First-principles data

| Crystal | Space group | System | Theory | Mean atomic volume [Å³ per atom] | experimental value |
|---|---|---|---|---|---|
| 4H-germanium | - | - | GFN1-xTB (tight binding) | 24.4 | Ge (Fd-3m): volume = 22.64 Å³/atom (298 K, diffraction) |
| VTeS | P2/m | opposite spins on successive (001) layers | rVV10 | 21.9 | - |
| Sr2MnNbO6 | I4/m | - | DFT (r2SCAN) | 12.5 | - |
| Ca2Ag3Ga | R-3m | - | BEEF-vdW | 23.0 | - |
| GeSe2 | I-42d | +0.8% biaxial strain in the (001) plane | PET-OMat-S (machine-learned potential) | 30.2 | - |
| BaTaO3 | Pm-3m | - | PBEsol+U | 13.5 | - |
| Ca2N2S | C2/c | - | DFT (PBEsol) | 16.8 | - |
| Ir4CuAl3 | Pmmm | - | DFT (PBEsol) | 13.2 | - |